Ca3AlN3 (P4/mmm) | PET-OMAD-S (machine-learned potential) | lowest optical-branch frequency at the BZ center (negative for an imaginary mode) 157.1 cm-1
tin dioxide (P-3m1) | rev-vdW-DF2 (remark: without LO-TO splitting) | maximum zone-center phonon frequency (no LO-TO splitting) 491 cm-1 [experimental value: SnO2 (rutile, P42/mnm): highest zone-centre phonon 779.5 cm⁻¹ (powder, 80 K, Raman spectroscopy)]
CaSr2Br6 (R-3m) | SOGGA | hole conductivity effective mass (directional harmonic mean) 1.080 m₀
Ta2V3 (Fmmm), 4 GPa | r²SCAN | cell volume per atom 15.0 A^3/atom
Mg2Hg5S7 (R3m) | MACE-MPA-0 (machine-learned potential) | Hill-averaged shear modulus G_H 15.84 GPa | isotropic Young's modulus in the Voigt–Reuss–Hill (VRH) scheme 43.03 GPa | elastic stiffness constant C11 79.11 GPa | elastic stiffness constant C12 40.45 GPa | elastic stiffness constant C13 33.78 GPa | elastic stiffness constant C33 81.38 GPa
ReCoB2 (Amm2) | TM | heat of formation -0.31 eV/atom
Ti4PdHg (P4/mmm) | r²SCAN | lowest optical-branch frequency at the BZ center (negative for an imaginary mode) 78.93 cm-1
ScGeSe3 (R-3) | HSE06+D3(BJ) | conduction-band effective mass 0.72 m₀
TiHf3Mo2C3 (P3m1) | optPBE-vdW | heat of formation -0.52 eV/atom
SnSiAs2 (I-42d) | r²SCAN | heat of formation 0.10 eV/atom
Zn2Ni3In (R-3m) | PBEsol | lowest optical-branch frequency at the BZ center (negative for an imaginary mode) -53.38 cm-1
CuAl (P6/mmm) | HSE06 | cell volume per atom 15.2 A^3/atom [experimental value: CuAl (C2/m): volume 14.03 Å³/atom (diffraction)]
TaPt3Zn2 (P4/mmm), cell parameters taken from VPt3Zn2 | PET-OMat-S (machine-learned potential) (remark: without LO-TO splitting) | maximum zone-center phonon frequency (no LO-TO splitting) 223 cm-1
Pt4GaSn (P4/mmm) | MS-PBEl | cell volume per atom 17.7 A^3/atom
ZnMoN2 (P63/mmc), +0.75% biaxial strain parallel to (10-10) | r²SCAN | calculated direct band gap 1.679 eV
In3SiCN3 (Pm) | PBEsol | bulk modulus B_0 154 GPa